Simulation summary

C34H42N6NiS4 in P-1 (at 3 GPa) was studied in rVV10 (remark: doubtful: the cell isn't fully relaxed), where its average volume per atom equals 8.5 A^3/atom. As measured, C34H42N6NiS4 (P-1) at ambient pressure has a volume of 10.96 Å³/atom (296 K, diffraction).

SrHOF in P6₃mc (+4.5% shear strain between [1-100] and [11-20]) was studied in LDA (remark: doubtful), where its hole conductivity effective mass (directional harmonic mean) equals 4.145 m0.

Ba₆Ni₅O₁₅ in R32 was studied in GGA-PBEsol, where its magnetic moment per atom equals 0.08 μ_B/atom.

Ge₃Bi₂Se₃Te₃ in R3m was studied in r2SCAN+rVV10, where its average volume per atom equals 27.9 A^3/atom.